Simulation summary

When NiMoNb2 [P4/mmm, No. 123] is calculated with DFT (PBEsol), the formation energy is -0.1 eV/atom.
When the point defect Te(Pt) in pyrite PtN2 (substituted fraction x = 1/8) is calculated with DFT (PBEsol), the substitution energy is 3.8 eV.
We ran DFT (r2SCAN) on ordered Hf1.5Ti2.5Zn [Amm2, No. 38] and found that its mean distance from Hf to its 12 nearest neighbours is 2.965 Å.
When Ag substituting for Pb in PbRu2ZrO6 [R3] (1 in 4) is calculated with hybrid DFT (HSE06), the density of states within about 0.4 eV of the Fermi level is 0.087 states/eV per atom, the spin polarisation near the Fermi level is -83.90 %, the net spin moment of the cell is 9 μB and the largest spin moment on one atom is 1.151 μB.
We ran PBEsol+DMFT on AlRuCrHf [F-43m, No. 216] and found that its largest lasting moment of a d shell in the paramagnet is 3.073 μB and its largest instantaneous moment of a d shell is 3.369 μB.
We ran r²SCAN+SOC on Al2AgZr2 [P4/mbm, No. 127] and found that its density of states within about 0.2 eV of the Fermi level is 0.407 states/eV per atom.
We ran HSE12s on Ga2Ir3La3(010) [Cmcm, No. 63] (11.8 Å thick) and found that its work function is 2.9 eV.
When Sn4CuCo [P4/mmm, No. 123] is calculated with hybrid DFT (HSE06), the density of states within about 0.4 eV of the Fermi level is 0.352 states/eV per atom.
We ran BEEF-vdW on NiPd2Sb6 [P-31m, No. 162] and found that its density of states within about 0.2 eV of the Fermi level is 0.407 states/eV per atom.
We ran DFT (r2SCAN) on B substituting for Be in BeZn3Se4 [I-42m] (1 in 4) and found that its theoretical widest gap near the Fermi level is 2.147 eV and its theoretical gap between filled and empty levels is 0.000 eV.
When ordered Sn0.4Ge0.6Se0.4Te0.6(11-20) [R3m, No. 160] (4.2 Å thick) is calculated with DFT (PBEsol), the theoretical smallest direct gap is 0.733 eV.
We ran hybrid DFT (HSE06) on Ir3MoTi4(100) [I4/mmm, No. 139] (8.8 Å thick) and found that its theoretical band gap is 0.0 eV.
When AlIn3Ga2Te6 [Cm] is calculated with DFT-LDA, the density of states within about 0.4 eV of the Fermi level is 0.381 states/eV per atom and the energy of mixing from In2GaTe3 and Al2GaTe3 in the C2/m structure is -0.136 meV/atom.
We ran DFT (PBEsol) on NiCo4Fe(11-20) [P3m1, No. 156] (4.9 Å thick) and found that its net magnetic moment is 1.8 μB/atom.
We ran hybrid DFT (HSE06) on Ga4BAs3Sb2(11-20) [R3m, No. 160] (6.0 Å thick) and found that its theoretical smallest direct gap is 0.602 eV.
We ran HISS on the (100) surface of BaY2NiO5 [Immm] (7.5 Å film) (remark: not the ground state; doubtful: it includes the strain energy of another functional's geometry) and found that its surface energy is 1.3 J/m2.
When HfBaS3 [Cmcm, No. 63] is calculated with DFT-LDA (remark: doubtful: it includes the strain energy of another functional's geometry), the formation energy is -1.9 eV/atom.
We ran MACE-MPA-0 (machine-learned potential) on Rh2Ca2Sb(100) [C2/c, No. 15] (9.6 Å thick) and found that its surface energy is 0.9 J/m2.
When the neutral point defect Mg(i) in AgMg2O6I [R3, No. 146] (supercell size: 40 atoms, reference: pure elements) is calculated with hybrid DFT (HSE06) (remark: doubtful: it includes the strain energy of another functional's geometry), the formation energy is -2.4 eV.
We ran MS-PBEl on Sn2TaSe6 [C2/m, No. 12] and found that its theoretical band gap is 0.0 eV.
We ran HSEsol on CdK2SbH(010) [P2_1/m, No. 11] (7.2 Å thick) and found that its electron affinity is 1.8 eV.
We ran DFT (r2SCAN) on Rh5SiGe2 [Pmc2_1, No. 26] and found that its formation energy is -0.6 eV/atom.
When post-perovskite SnCaO3(110) (12.0 Å thick) is calculated with DFT (PBEsol), the surface energy is 1.6 J/m2.
When Se [Pm-3m] is calculated with DFT (PBEsol), the volume is 22 Å³/atom. As measured, Se (P21/c) has a volume of 29.25 Å³/atom (150 K, diffraction).
When FeRuLaSi2(100) [I-4m2, No. 119] (8.2 Å thick) is calculated with MGGAC, the density of states within about 0.2 eV of the Fermi level is 0.517 states/eV per atom, the spin polarisation near the Fermi level is 1.28 % and the largest spin moment on one atom is 2.668 μB.
When Bi substituting for Se in Pb2SeTe [Pmm2] (1 in 8) is calculated with hybrid DFT (HSE06) (remark: doubtful: it includes the strain energy of another functional's geometry), the substitution energy is 2.0 eV.
We ran PET-OMat-S (machine-learned potential) on ZrAu2K2S4 [C222, No. 21] and found that its volume is 27 Å³/atom.
We ran DFT (r2SCAN) on Sn substituting for V in V2PdAuS4 [P-3m1] (1 in 8) (remark: doubtful) and found that its density of states within about 0.4 eV of the Fermi level is 0.370 states/eV per atom, its spin polarisation near the Fermi level is 5.01 %, its net spin moment of the cell is 1.336 μB and its largest spin moment on one atom is 1.208 μB.
We ran PBEsol+D3(BJ) on ordered GaP0.4As0.4Sb0.2(100) [C2, No. 5] (13.4 Å thick) and found that its electron affinity is 3.7 eV.
We ran DFT (r2SCAN) on Rh substituting for Sc in thortveitite (Sc2Si2O7) [C2/m] (1 in 8) (remark: doubtful: it includes the strain energy of another functional's geometry) and found that its substitution energy is 8.7 eV.
We ran r²SCANh on Sn3Ge4Si5 [Pm] and found that its theoretical widest gap near the Fermi level is 0.492 eV and its theoretical gap between filled and empty levels is 0.492 eV.
When Al6FeGe2(10-10) [P-62m, No. 189] (11.7 Å thick) is calculated with WC, the work function is 3.9 eV.